DFT results

* Co$_6$Ir (Cmcm, orthorhombic): SevenNet-l3i5 (machine-learned potential) cell volume per atom 12.1 Å^3/atom
* NbZrHfN$_3$ (I4mm, tetragonal), biaxial ε$_∥$ = +3%, (001) plane: PBE cell volume per atom 12.1 Å^3/atom
* Ti3NiSi4 (Pm), +1% biaxial strain in the (001) plane: PET-MAD-S 1.6 (machine-learned potential) cell volume per atom 14.2 Å^3/atom
* ordered Mg$_{0.2}$Zn$_{0.8}$O (I$\bar{4}$, tetragonal), biaxial ε$_∥$ = +2%, (001) plane: rigid-ion Morse (force field) cell volume per atom 11.8 Å^3/atom
* NbTaO$_5$ (P1, triclinic): r2SCAN+D3(BJ)-ATM cell volume per atom 12.8 Å^3/atom
* Pd$_3$CoGeSi$_3$ (Pm, monoclinic): LDA cell volume per atom 13.8 Å^3/atom
* BaAg2Al (R-3m): PBEsol cell volume per atom 26.1 Å^3/atom
* Cu$_2$Mg$_3$O$_5$ (Immm, orthorhombic): MACE-MPA-0 (machine-learned potential) cell volume per atom 9.7 Å^3/atom
* AgCrSe$_2$ (silver chromium diselenide) (R3m, rhombohedral), biaxial ε$_∥$ = -3%, (11$\bar{2}$0) plane: PBE cell volume per atom 20.8 Å^3/atom [experiment: unstrained AgCrSe2 (R3m): volume 20.74 Å³/atom (300 K, diffraction)]
* GaAl$_3$Sb$_2$As$_2$ (Cmm2, orthorhombic): PBEsol cell volume per atom 25.9 Å^3/atom
* RhCo (P4/mmm, tetragonal): CHGNet 0.3.0 (machine-learned potential) cell volume per atom 12.6 Å^3/atom
* SnBi$_2$PbO$_6$ (R32, rhombohedral): PET-OMAD-S (machine-learned potential) cell volume per atom 16.6 Å^3/atom
* ZnSnN$_2$ (zinc tin nitride) (R3m, rhombohedral): PBE cell volume per atom 14.1 Å^3/atom
* ordered Hf$_{0.5}$Zr$_{0.5}$O$_2$ (P$\bar{4}$m2, tetragonal), uniaxial strain ε = +3% along [110]: PBE cell volume per atom 11.6 Å^3/atom
* ordered Sn$_{0.25}$Si$_{0.25}$Ge$_{0.5}$ (P3m1, trigonal): PBE cell volume per atom 25.8 Å^3/atom
* Heusler LiAg2In (Fm-3m): PBEsol cell volume per atom 17.2 Å^3/atom [experiment: volume 17.72 Å³/atom (diffraction)]